Computed values

When In2Ni9Sm (P4/mbm, no. 127) is calculated with DFT-PBE (remark: 4f levels left out), the calculated gap between filled and empty bands at the mesh's k-points, which can be wider than the band gap (0 if under 0.1 eV) is 0.00 eV.
When Pb2GaBiO6 (P4/mmm) is calculated with DFT-PBEsol, the density is 9.721 g/cm³, the mean distance to the nearest neighbour is 2.138 Å, the lattice constant a is 4.077 Å, the lattice constant c is 8.108 Å and the mean distance from the Bi site to its 6 nearest neighbours is 2.060 Å.
We ran DFT (LDA) on RuTiSr2O6 (P4/mmm, no. 123) and found that its density of states within about 0.2 eV of the Fermi level is 0.346 states/eV per atom.
We ran DFT-PBE on MoTi4C5 (R-3m, no. 166) (uniaxial strain ε = +1% along [0001]) and found that its calculated band gap is 0.0 eV.
When YScGa2N4 (Cm) is calculated with DFT (LDA), the mean electron effective mass is 0.39 electron masses.
When SnPbO2 (P4mm, no. 99) is calculated with LDA (VWN), the mean electron effective mass is 0.27 electron masses.
When silver orthoborate (R-3c, no. 167) (+1.5% biaxial strain parallel to (0001)) is calculated with DFT-PBE, the strain normal to the (0001) plane is -3.557 %.
We ran PBE0@PBE on ordered Mg0.5Zn0.5Al2O4 (F-43m, no. 216) and found that its calculated band gap is 7.1 eV.
When ordered Cd0.75Zn0.25Se0.5Te0.5 (Cm, no. 8) (uniaxial strain ε = -1% along [001]) is calculated with HSE06@PBE, the calculated smallest direct gap is 1.221 eV.
Experiment gives CuInO2 (R-3m) a highest zone-centre phonon of 678 cm⁻¹ (3-layer polytype, powder, Raman). We ran DFT (LDA) on delafossite copper indium oxide (remark: without LO-TO splitting) and found that its highest zone-center phonon frequency is 684 cm⁻¹.
When GeSi5N8 (Pm) (-0.5% biaxial strain in the (010) plane) is calculated with DFT-PBEsol, the energy relative to the unstrained cell is 0.953 meV/atom and the mean in-plane stress, positive in tension is -2.648 GPa.
We ran DFT-PBEsol on Fe3VN (P4/mmm, no. 123) ((110)-plane biaxial strain: -1.5%, cell clamped out of plane) (remark: doubtful) and found that its mean distance to the nearest neighbour is 1.978 Å, its shortest distance from V to its first shell of neighbours is 1.888 Å and its longest distance from V to its first shell of neighbours is 1.888 Å.